First-principles data

BiTeCl in P63mc
functional: HSE06, corrected for spin-orbit coupling
theoretical minimum direct band gap: 1.14 eV
observed: band gap 0.77 eV (an absorption edge that doping may raise slightly, at 5 K, by infrared transmission, on thin flakes)